Computed values

Calculations on CoCuSb6 (Pmn2_1, orthorhombic) (+4.5% uniaxial strain along [010], other dimensions held) with PBE+D3(BJ) yield a mean nearest-neighbour distance of 2.655 Å, a shortest Co–neighbor distance in the first coordination shell of 2.607 Å and a maximum distance from Co to its first-shell neighbors of 2.730 Å.
Calculations on TeSe2 (P4_32_12, tetragonal) (+2% biaxial strain in the (110) plane) with DFT-PBE yield a cell volume per atom of 33.3 Å³ per atom.
With DFT (LDA), we obtain for ordered Sn0.5Ge0.5 (Pmna, orthorhombic) a N(E) within ~0.2 eV of EF of 0.108 states/eV per atom.
With DFT-PBEsol, we obtain for purple plague (AuAl2) a cell volume per atom of 18.3 Å³ per atom. When it is measured, the volume is 18.00 Å³/atom (diffraction).
With MACE-MPA-0 (machine-learned potential), we obtain for VHfCN (P4/mmm, tetragonal) a Hill shear modulus of 162.4 GPa, an E_VRH of 398.9 GPa, an elastic stiffness constant C11 of 453.8 GPa, an elastic stiffness constant C12 of 166.7 GPa, an elastic stiffness constant C13 of 101.9 GPa and an elastic stiffness constant C33 of 550.8 GPa.
With PET-OMAD-S (machine-learned potential), we obtain for a sheet of MoS2 (-1.5% uniaxial strain along a shortest lattice vector) a total energy per atom referenced to zero strain of 2.378 meV per atom and an in-plane uniaxial stress (+ tensile, − compressive) of -1.781 N/m.
With MACE-MPA-0 (machine-learned potential), we obtain for NbCrCN (P3m1) an elastic stiffness constant C44 of 119.5 GPa, a νH of 0.302, a polycrystalline longitudinal elastic wave velocity vl of 7.438 km s⁻¹, an isotropic aggregate VS of 3.963 km s⁻¹ and a ΘD (elastic) of 616.5 K.
With DFT-PBE, we obtain for a sheet of ZrSSe an ionisation energy of 5.96 eV.
Calculations on an atomically thin sheet of SnSSe with DFT-HSE06 yield a calculated minimum direct energy gap of 1.697 eV.
Calculations on LiGaO2 (Pna2_1, orthorhombic) with mBJ yield a me* of 0.51 m0.
Calculations on Al2S3 (Cc, monoclinic) with GW (G₀W₀@PBE) yield a calculated minimum direct energy gap of 4.443 eV. Experimentally, Al2S3 (α, P61) has a band gap of 4.1 eV (300 K).
Calculations on HfO2 (Pca2_1, orthorhombic) with DFT-r2SCAN yield a calculated bandgap energy of 4.95 eV. As measured, HfO2 (phase not stated) has a band gap of 6.0 eV (gate dielectric).
Calculations on LaAs2FeO6 (R3m, rhombohedral) with DFT-HSE06 yield a calculated bandgap energy of 3.35 eV.
Calculations on VTiNbO6 (Cm, monoclinic) (-1.5% biaxial strain in the (001) plane) with DFT-PBE yield a maximum distance from O to its first-shell neighbors of 2.183 Å and a strain component in the direction normal to (001) of 1.824 %.
With DFT-PBEsol, we obtain for Ce2ZrSe6 (P-3m1, trigonal) an enthalpy of formation of -1.41 eV/atom.
With GW (G₀W₀@PBE), we obtain for BN (Fmm2) (+2% uniaxial strain along [010]) a calculated minimum direct energy gap of 6.271 eV. As measured, BN (hexagonal (layered), P63/mmc) has a smallest direct gap of 6.42 eV (film, 300 K, photocurrent excitation spectroscopy).
With PET-MAD-S 1.6+D3(BJ) (machine-learned potential), we obtain for Y3In5N8 (Cmm2, orthorhombic) a bulk modulus B0 of 169 GPa.
Calculations on GeSb2Se2Te2 (R-3m, rhombohedral) (-3% biaxial strain in the (0001) plane) with r2SCAN+rVV10 yield a N(E) within ~0.2 eV of EF of 0.205 states/eV per atom.
Calculations on ordered GaP0.5Sb0.5 (P3m1, trigonal) with PET-OMAD-S (machine-learned potential) yield a Hill shear modulus of 31.45 GPa, an E_VRH of 80.48 GPa, an elastic stiffness constant C11 of 103.8 GPa, an elastic stiffness constant C12 of 43.44 GPa, an elastic stiffness constant C13 of 29.48 GPa and an elastic stiffness constant C33 of 136.2 GPa.
Calculations on Al3P2As (P3m1, trigonal) with DFT (LDA) yield an enthalpy of formation of -0.55 eV/atom.
Calculations on KBiO2 (P6_3/mmc, hexagonal) with DFT-PBE (remark: doubtful) yield a N(E) within ~0.2 eV of EF of 0.089 states/eV per atom.
With DFT (LDA), we obtain for In2NP (P-6m2, hexagonal) a cell volume per atom of 23.2 Å³ per atom.
Calculations on Pb2ZrTiO6 (I4mm, tetragonal) (+1.6% uniaxial strain along [001]) with DFT-PBEsol (remark: without LO-TO splitting) yield a top zone-centre optical mode of 796 cm⁻¹.
With MACE-MPA-0 (machine-learned potential), we obtain for Sr2HfRuO6 (I4/m, tetragonal) (-2% biaxial strain in the (100) plane) a total energy per atom referenced to zero strain of 9.023 meV per atom and an average in-plane stress (tensile positive) of -5.556 GPa.
Calculations on InGa3AlSb5 (Imm2, orthorhombic) with SevenNet-0 (machine-learned potential) yield a cell volume per atom of 31.4 Å³ per atom.
With DFT-PBEsol, we obtain for Cr4CN3 (Pm-3m, cubic) (remark: not the ground state; doubtful) a bulk modulus B0 of 293 GPa.
With LAK, we obtain for Zr10AlGaSi6 (P-31m, trigonal) (remark: doubtful: it includes the strain energy of another functional's geometry) an enthalpy of formation of -0.69 eV/atom.
Calculations on ordered Mg0.5Zn0.5Se (P3m1, trigonal) (+1.5% uniaxial strain along [0001]) with HSE06@PBE yield a calculated bandgap energy of 2.61 eV.
With DFT-PBEsol, we obtain for In2AlAs3 (P3m1) a cell volume per atom of 26.3 Å³ per atom.
With DFT-r2SCAN, we obtain for CuPt-ordered In0.5Ga0.5P an elastic stiffness constant C33 of 157.7 GPa, an elastic stiffness constant C44 of 38.26 GPa, a νH of 0.261, a Vickers hardness HV from an empirical formula of 6.492 GPa, a polycrystalline longitudinal elastic wave velocity vl of 5.459 km s⁻¹ and an isotropic aggregate VS of 3.105 km s⁻¹.
With rev-vdW-DF2, we obtain for VWSe4 (P-6m2, hexagonal) an enthalpy of formation of -0.63 eV/atom.
Calculations on La2TiMnO6 (Fm-3m, cubic) with MACE-MPA-0 (machine-learned potential) yield a cell volume per atom of 12.8 Å³ per atom.